Formula & Symmetry & System & measured & Theory & Remark & Result \\
\hline
AgAl$_3$ & P6$_3$/mmc & - & - & rSCAN & - & density of electronic states g(E) within roughly 0.2 eV on either side of the Fermi level 0.409 states/eV per atom \\
SiBiTe$_3$ & P2$_1$/m & - & - & LDA & doubtful & density of electronic states g(E) within roughly 0.2 eV on either side of the Fermi level 0.346 states/eV per atom \\
Y$_2$Ag$_2$Cd$_3$ & C2/m & - & - & PBEsol & - & density of electronic states g(E) within roughly 0.2 eV on either side of the Fermi level 0.646 states/eV per atom \\
La$_4$CoBiSb & Amm2 & under uniaxial strain of +3% in the [100] direction, other dimensions fixed & - & r2SCAN & - & density of electronic states g(E) within roughly 0.2 eV on either side of the Fermi level 0.667 states/eV per atom; strain energy per atom 8.811 meV atom⁻¹; longitudinal stress in uniaxial tension (+) or compression (−) 2.930 GPa \\
Nb$_3$Ru$_3$Ga$_2$ & R3m & - & - & r²SCAN-L & - & density of electronic states g(E) within roughly 0.2 eV on either side of the Fermi level 0.731 states/eV per atom \\
SrCu2GeSb2 & P-3m1 & +2% biaxial strain in the (0001) plane, other dimensions held & - & vdW-DF-C09 & - & density of electronic states g(E) within roughly 0.2 eV on either side of the Fermi level 0.133 states/eV per atom \\
In$_2$Pd$_6$B & Fm$\bar{3}$m & - & - & HSE06 & - & density of electronic states g(E) within roughly 0.2 eV on either side of the Fermi level 0.295 states/eV per atom \\
PrRuSi & P4/nmm & - & ordered moment = 2.67 μB (for Pr, by neutron diffraction) & PBEsol & - & density of electronic states g(E) within roughly 0.2 eV on either side of the Fermi level 2.268 states/eV per atom; spin polarization near the Fermi level 63.86 %; largest local magnetic moment (spin contribution) 1.972 μB \\
Ba$_2$Zn$_2$GeSn & P$\bar{6}$m2 & uniaxial strain ε = -3% along [0001] & - & TASK & - & density of electronic states g(E) within roughly 0.2 eV on either side of the Fermi level 0.098 states/eV per atom \\
In$_4$GeO$_3$ & I4/mmm & - & - & HSE06 & - & density of electronic states g(E) within roughly 0.2 eV on either side of the Fermi level 0.247 states/eV per atom \\
Sc$_4$AsS$_4$ & I4/m & - & - & r2SCAN & - & density of electronic states g(E) within roughly 0.2 eV on either side of the Fermi level 0.288 states/eV per atom \\
Nb$_3$Ru$_4$Ti & I4/mmm & - & - & HSE06 & - & density of electronic states g(E) within roughly 0.2 eV on either side of the Fermi level 0.701 states/eV per atom \\